Computed values

Q: What does r2SCAN give for SrPd4Si2 (P4_2/mnm, #136)?
A: The mean atomic volume is 17.0 Å³ per atom.

Q: What does r2SCAN give for Li5As4 (C2/m, #12)?
A: The mean atomic volume is 17.8 Å³ per atom.

Q: What does r2SCAN give for LaNi2GeAs (P4/nmm, #129)?
A: The mean atomic volume is 16.9 Å³ per atom.

Task: estimate the r²SCAN+rVV10 result for Zn3SeS2 (P3m1, #156).
Answer: mean atomic volume 20.3 Å³ per atom

Task: estimate the r2SCAN result for pyrochlore Cu2Hg2SF6.
Answer: mean atomic volume 14.1 Å³ per atom
When it is measured, the volume is 14.06 Å³/atom (diffraction).

Q: What does r2SCAN give for Co4Pd3 (I4/mmm, #139)?
A: The mean atomic volume is 12.7 Å³ per atom.

Q: What does r2SCAN give for Ba3MgTaNbO9 (P3m1)?
A: The mean atomic volume is 13.7 Å³ per atom.

Q: What does r²SCAN+rVV10 give for Y2GeO2 (I4/mmm)?
A: The mean atomic volume is 18.7 Å³ per atom.

Task: estimate the r²SCAN+rVV10 result for 2H-CdI2 (P-3m1, #164).
Answer: mean atomic volume 35.9 Å³ per atom
Experimentally, CdI2 (P3m1) has a volume of 35.47 Å³/atom (diffraction).

Q: What does r2SCAN give for Ca5Bi3O (I4/mcm, #140)?
A: The mean atomic volume is 28.6 Å³ per atom.

Q: What does r2SCAN give for Sr3Ru2O9 (P-1)?
A: The mean atomic volume is 14.3 Å³ per atom.

Q: What does HSE06+D3 give for ordered CdTe0.25Se0.75 (Pmm2, #25)?
A: The mean atomic volume is 29.1 Å³ per atom.